DFT results

| formula | symmetry | case | measured | functional | remark | result |
|---|---|---|---|---|---|---|
| Mg2SSe | No. 160 | neutral sulfur-site vacancy (site 1 of 2), 32-atom cell | - | WC | - | theoretical largest spacing between adjacent energy levels near the Fermi level 1.492 eV; theoretical E_gap (HOMO-LUMO) 1.492 eV |
| GaAl3P3As | No. 25 | neutral phosphorus-site vacancy (site 3 of 3), 32-atom cell | - | LDA | - | theoretical largest spacing between adjacent energy levels near the Fermi level 0.965 eV; theoretical E_gap (HOMO-LUMO) 0.000 eV |
| Ti2Pt2GeSi | R3m | - | - | MS2 | - | theoretical largest spacing between adjacent energy levels near the Fermi level 1.117 eV; theoretical E_gap (HOMO-LUMO) 1.117 eV |
| SnSi3O8 | No. 5 | silicon-site indium (site 2 of 2), 1 in 6 | - | PBEsol | - | theoretical largest spacing between adjacent energy levels near the Fermi level 3.151 eV; theoretical E_gap (HOMO-LUMO) 0.000 eV |
| Ba2ZnSb2 | No. 15 | zinc-site cadmium, 1 in 6 | - | PBE | - | theoretical largest spacing between adjacent energy levels near the Fermi level 0.427 eV; theoretical E_gap (HOMO-LUMO) 0.427 eV |
| cubic BaZrO3 | Pm-3m | - | band gap = 4.97 eV (powder, 295 K, diffuse reflectance) | vdW-DF2 | - | theoretical largest spacing between adjacent energy levels near the Fermi level 3.177 eV; theoretical E_gap (HOMO-LUMO) 3.177 eV |
| ZnFe2HfO6 | No. 146 | neutral oxygen-site vacancy (site 2 of 2), 40-atom cell | - | HSEsol | doubtful | theoretical largest spacing between adjacent energy levels near the Fermi level 1.153 eV |
| PtS | No. 131 | platinum-site iron, 1 in 16 | undoped PtS (tetragonal, B17, P42/mmc): optical gap = 0.8 eV (polycrystal) | r2SCAN | - | theoretical largest spacing between adjacent energy levels near the Fermi level 0.418 eV; theoretical E_gap (HOMO-LUMO) 0.418 eV |
| nitratine (NaNO3) | - | neutral nitrogen-site vacancy, 30-atom cell | - | r²SCAN+D3(BJ)-ATM | - | theoretical largest spacing between adjacent energy levels near the Fermi level 1.793 eV; theoretical E_gap (HOMO-LUMO) 1.793 eV |
| MgZnO2 | R3m | Fe substituting for Zn, under +3% of biaxial strain in the (0001) plane ({111} on the underlying cubic axes), 1 in 7 | MgZnO2 (alloy, P63mc): band gap = 4.5 eV (film) | HSE06 | - | theoretical largest spacing between adjacent energy levels near the Fermi level 1.815 eV; theoretical E_gap (HOMO-LUMO) 0.743 eV; total spin moment per cell 4.007 μB; largest on-site spin moment 3.607 μB |
| ZnInAlO4 | Imma | - | - | PBEsol | - | theoretical largest spacing between adjacent energy levels near the Fermi level 2.133 eV; theoretical E_gap (HOMO-LUMO) 2.133 eV |
| GaAlS3 | No. 161 | neutral sulfur-site vacancy, 40-atom cell | - | r²SCAN+D3(BJ)-ATM | - | theoretical largest spacing between adjacent energy levels near the Fermi level 1.923 eV; theoretical E_gap (HOMO-LUMO) 1.923 eV |